First-principles data

According to SCAN, MgPbSn2Te4 in P2/m has an average volume per atom of 31 Å3/atom.
According to PET-MAD-S 1.6 (machine-learned potential), Y3ScAg6 in Amm2 has an average volume per atom of 22 Å3/atom.
At the vdW-DF2 level, Pd2Si in I4/mmm shows an average volume per atom of 16 Å3/atom. As measured, Pd2Si (P-62m) has a volume of 13.94 Å³/atom (diffraction).
At the DFT (PBEsol) level, Al5NP4 in I-4 shows an average volume per atom of 18 Å3/atom.
At the hybrid DFT (HSE06) level, SnSi3GeO9 in C2 shows an average volume per atom of 12 Å3/atom.
At the MS1 level, Rb3Sc2AlSb3H3 in R3 shows an average volume per atom of 31 Å3/atom.
According to DFT (r2SCAN), Mg3InN in Pm-3m has an average volume per atom of 16 Å3/atom.
According to SCAN, Pd2In3 in P-3m1 (-0.8% biaxial strain in the (0001) plane) has an average volume per atom of 19 Å3/atom.